Calculated properties

| crystal | symmetry | system | theory | remark | result | expt. |
|---|---|---|---|---|---|---|
| HgCd2STe2 | C2 | - | DFT-r2SCAN | - | mean atomic volume 28 Å³/atom | - |
| LaTi2MgC | P4/mmm | - | DFT-PBEsol | - | C33 201.9 GPa; C44 30.88 GPa; Voigt-Reuss-Hill Poisson ratio ν_VRH 0.281; vL (polycrystal) 5.743 km/s; polycrystalline shear wave velocity 3.171 km/s; θD^el 393.9 K | - |
| Tl3PO4 | P63 | - | DFT (LDA) | doubtful: it includes the strain energy of another functional's geometry | ΔHf -1.7 eV per atom | - |
| herzenbergite (SnS) | - | under biaxial strain of +2% in the (100) plane, other dimensions fixed | DFT (LDA) | - | strain energy per atom 6.077 meV/atom; ⟨σ∥⟩ (tension positive) 1.991 GPa | - |
| Ga2Se3 | Pnma | - | rVV10 | - | mean atomic volume 27 Å³/atom | Ga2Se3 (Cc): volume = 24.56 Å³/atom (diffraction) |
| VMoSi3Ge | Cm | +4.5% biaxial strain in the (100) plane | DFT-PBEsol | - | theoretical energy band gap 0.0 eV | - |
| Nb2MoRu4Rh | P4/mmm | - | DFT-PBEsol | - | intrinsic resistivity at 300 K 26 uOhm cm | - |
| YLuCo4Ge4 | Cmmm | - | LAK | doubtful: it includes the strain energy of another functional's geometry | energy of mixing ΔE_mix (reference states: YCo2Ge2 and LuCo2Ge2, both in space group I4/mmm) 1.599 meV/atom | - |
| Sn2Pt2S7Te | Cm | - | DFT-HSE06 | - | theoretical energy band gap 1.2 eV | - |
| NiHf | P21/m | - | DFT-r2SCAN | without LO-TO splitting | maximum zone-center phonon frequency (no LO-TO splitting) 228 cm-1 | - |
| InS | R-3m | - | PBEsol on HSE06 bands + SOC | doubtful | isotropic average of the electron mobility at T = 300 K 586.1 cm²/(V s); electron mobility (⊥ c, 300 K) 519.9 cm²/(V s); electron mobility (∥ c, 300 K) 718.5 cm²/(V s); p-type carrier mobility at 300 K (orientational average) 74.84 cm²/(V s); mobility of holes parallel to the basal plane at T = 300 K 22.37 cm²/(V s); hole mobility parallel to c at T = 300 K 179.8 cm²/(V s) | InS (Pnnm): electron mobility = 50 cm²/(V s) (single crystal, 295 K, Hall mobility, Hall effect) |
| AlPOSe3 | P1 | - | DFT-r2SCAN | - | lowest ω_opt(Γ) (< 0 if imaginary) 54.29 cm-1; ε∞ (isotropic average) 4.765; directionally averaged long-wavelength refractive index 2.183 | - |
| TiGaAl2 | I4/mmm | - | DFT (LDA) | - | mean atomic volume 15 Å³/atom | - |
| Li3CeBi2 | P-3m1 | +1.5% (10-10) biaxial strain | TASK | - | theoretical energy band gap 0.0 eV | - |
| TaMoGe2Si2 | C2/m | - | r2SCAN+SOC | - | DOS near EF (about ±0.2 eV) 0.264 states/eV per atom | - |
| Sc2CF2 | R-3m | - | rVV10 | doubtful | mh* (harmonic average over directions) 1.069 m_0 | - |
| MoB2 | Pmmn | - | DFT-r2SCAN | - | intrinsic resistivity at 300 K 13 uOhm cm | MoB2 (phase not stated): resistivity = 45 μΩ cm (293 K) |
| NbPdGa | I4mm | - | r2SCAN+SOC | - | ΔHf -0.5 eV per atom | - |
| chalcopyrite AgInS2 | I-42d | +1.5% [100]/[001] shear strain | B3LYP | - | theoretical min. direct gap 1.702 eV; strain energy per atom 0.465 meV/atom; shear stress τ 0.380 GPa | unstrained AgInS2 (chalcopyrite, I-42d): band gap = 1.9 eV |
| AgAlTe2 | R-3m | - | DFT-r2SCAN | - | mh* (harmonic average over directions) 0.399 m_0 | - |
| NbW3CN3 | Amm2 | - | DFT-PBEsol | - | DOS near EF (about ±0.2 eV) 0.357 states/eV per atom; Hill-averaged shear modulus GH 230.4 GPa; VRH Young's modulus 577.2 GPa; Voigt-Reuss-Hill Poisson ratio ν_VRH 0.253; vL (polycrystal) 7.015 km/s; polycrystalline shear wave velocity 4.037 km/s | - |
| TiNbMoP3 | R3 | - | r2SCAN+SOC | - | ΔHf -1.0 eV per atom | - |
| TlScF6 | R-3 | pressure: 10 GPa | DFT-r2SCAN | - | theoretical min. direct gap 4.832 eV | - |
| Bi2Se2IBr | Pm | +0.8% [001] uniaxial strain | HSE06+D3 | - | mean atomic volume 35 Å³/atom | - |
| PbSn4SeTe4 | I4mm | - | HISS | - | mean atomic volume 32 Å³/atom | - |
| PtPd2Al | P4/mmm | - | DFT-HSE06 | - | theoretical energy band gap 0.0 eV | - |
| MgBeSe2 | Cm | - | DFT-HSE06 | - | theoretical energy band gap 3.7 eV | - |
| Ga7P3N3Sb | R3m | - | DFT-r2SCAN | - | DOS near EF (about ±0.4 eV) 0.097 states/eV per atom | - |
| Cd2HgZnSe4 | P3m1 | at the lattice parameters of Cd2HgZnS4 | r2SCAN+D3(BJ) | - | theoretical min. direct gap 0.842 eV | - |
| TaCoGe | P4/nmm | - | DFT-HSE06 | - | mean atomic volume 14 Å³/atom | - |
| AgLiZnTe2 | P3m1 | on the lattice of NaLiZnTe2 | DFT-r2SCAN | without LO-TO splitting | maximum zone-center phonon frequency (no LO-TO splitting) 303 cm-1 | - |
| CsScS2 | R-3m | - | DFT (LDA) | - | mh* (harmonic average over directions) 0.461 m_0; Hill-averaged shear modulus GH 35.23 GPa; VRH Young's modulus 88.11 GPa; C11 101.8 GPa; C12 30.23 GPa | - |